1. In2BP3 [I-4m2], -1.5% axial strain in the [001] direction: TPSS cell volume per atom 21 Å3/atom
2. BaSi [Imma]: N12 cell volume per atom 27 Å3/atom [experiment: BaSi (Cmcm): volume 30.97 Å³/atom (diffraction)]
3. InAl3P3Sb [Pmm2], +3% biaxial strain in the (001) plane, other dimensions held: r2SCAN+rVV10 calculated VBM–CBM gap 1.2 eV
4. BeCd2HgTe4 [I-42m]: DFT (LDA) ΔH_f -0.3 eV atom⁻¹